- GeHfO8Si2 (P3m1), under 4.5 GPa pressure: r2SCAN volume 20.0 Å³/atom
- AsNa (P212121), under 3 GPa pressure: PET-OMAD-S (machine-learned potential) volume 21.8 Å³/atom
- AuInSSe (R3m): PBEsol volume 20.3 Å³/atom
- N4Sn3 (I-43d), under 15 GPa pressure: PET-OMat-S (machine-learned potential) volume 12.6 Å³/atom
- alpha-MnO3Sr (P63/mmc): CHGNet 0.3.0 (machine-learned potential) (remark: not the ground state) volume 12.3 Å³/atom; vs experimental value: volume = 11.64 Å³/atom (diffraction)
- F6VZr (I4/mmm): PBE volume 17.0 Å³/atom; vs experimental value: F6VZr (Fm-3m): volume = 16.74 Å³/atom (diffraction)
- MoSTe (R3m), under 2 GPa pressure: PET-OMAD-S+D3(BJ) (machine-learned potential) volume 18.6 Å³/atom
- HgTe2Zn (Pm): PET-OMat-S (machine-learned potential) volume 33.0 Å³/atom
- CrNiSe2 (P-3m1), -0.8% axial strain in the [1-100] direction: PBEsol volume 15.5 Å³/atom
- GeMn2Sn2 (Cmce): PBE volume 17.9 Å³/atom
- MgO2Zn (R-3m), under biaxial strain of +1% in the (0001) plane: revPBE+D3(BJ) volume 9.7 Å³/atom
- PdSe2 (Pa-3), -1% axial strain in the [111] direction: PBEsol volume 19.4 Å³/atom; vs experimental value: unstrained PdSe2 (Pbca): volume = 21.20 Å³/atom (diffraction)
- rocksalt InN, under biaxial strain of +0.75% in the (001) plane: LDA volume 12.5 Å³/atom; vs experimental value: unstrained InN (P63mc): volume = 15.39 Å³/atom (diffraction)
- Ge8Mo2NbW (Pmmm): PBE+rVV10L volume 15.6 Å³/atom
- C5HfTa4 (Immm), -1% axial strain in the [001] direction: r2SCAN volume 11.3 Å³/atom
- Ge3N8Si3 (P-6), -1% axial strain in the [11-20] direction: PET-MAD-S 1.6+D3(BJ) (machine-learned potential) volume 11.2 Å³/atom
- tetragonal OPb: r2SCAN+rVV10 volume 19.7 Å³/atom; vs experimental value: volume = 19.64 Å³/atom (diffraction)
- Ge2Ni5PtSi4 (Pm): PBEsol volume 12.4 Å³/atom
- ReSTe (R3m), under biaxial strain of +2% in the (0001) plane: PBE+D3(BJ) volume 20.2 Å³/atom; vs experimental value: unstrained ReSTe (F-43m): volume = 21.11 Å³/atom (296 K, diffraction)
- Ga4N6ScY (Cm): PET-OMAD-S (machine-learned potential) volume 12.7 Å³/atom
- As4BIn3 (Pm), +3% axial strain in the [010] direction: LDA volume 23.8 Å³/atom
- wurtzite CdTe: r2SCAN volume 35.3 Å³/atom; vs experimental value: CdTe (F-43m): volume = 34.01 Å³/atom (diffraction)
- LuSBr (Pmmn): rVV10 volume 28.0 Å³/atom
- Si3CGe2 (P3m1), -1% biaxial strain in the (10-10) plane: PET-OMAD-S (machine-learned potential) volume 17.0 Å³/atom